DFT results

Compound	Space group	Functional	Average volume per atom [Å³/atom]	measured
tetragonal Rb2PtCl2F4	#139	optB86b-vdW	20.1	-
hexagonal NdMgHg intermetallic	#189	DFT-r2SCAN	26.1	-
Sr2AlSbO6	I4/m	DFT-HSE06	11.7	-
monoclinic Sc3SbSe2	#15	r²SCAN+rVV10	21.8	-
defect chalcopyrite ZnGa2Se4	I-4	r²SCAN+rVV10	23.7	-
orthorhombic strontium gold germanide Sr3Au4Ge4	#71	DFT-r2SCAN	23.5	-
cubic hafnium indium nitride Hf3InN	#221	DFT-r2SCAN	17.6	-
orthorhombic Na2SiO3 (sodium metasilicate)	#36	HSEsol	12.6	volume = 12.58 Å³/atom (diffraction)